Task: estimate the PBEsol result for In2S3 (No. 167).
Answer: calculated band gap 0.5 eV
When In2S3 (I41/amd) is measured, the band gap is 2.12 eV (powder, optical characterisation).

Q: What does revTPSS give for an I dopant on a Te site in 2H-MoTe2 (No. 194) (1/16 substitution) (remark: doubtful: it includes the strain energy of another functional's geometry)?
A: The energy of substitution is 1.0 eV.

Task: estimate the WC result for a (110) slab of Li2AuGa (No. 216) (4.4 Å thick film).
Answer: mean density of states in a window of roughly ±0.2 eV centred on E_F 0.267 states/eV per atom

Q: What does r²SCAN give for a neutral Ge vacancy in zinc-blende SiGe (F-43m) (54-atom cell)?
A: The mean outward NN displacement Δr around the defect is -0.167 Å and the largest displacement magnitude among host-lattice atoms is 0.167 Å.

Q: What does r²SCAN give for Sc5AlN6 (No. 12)?
A: The calculated largest energy gap near the Fermi level is 0.578 eV and the calculated E_LUMO − E_HOMO is 0.578 eV.

Task: estimate the HSE06 result for a (010) slab of Al4P2AsSb (No. 8) (8.1 Å thick film).
Answer: calculated lowest direct bandgap 2.003 eV

Q: What does SCAN give for a sheet of PbBr2?
A: The EA is 4.3 eV.

Task: estimate the PBEsol result for V (Im-3m).
Answer: mean density of states in a window of roughly ±0.4 eV centred on E_F 1.630 states/eV per atom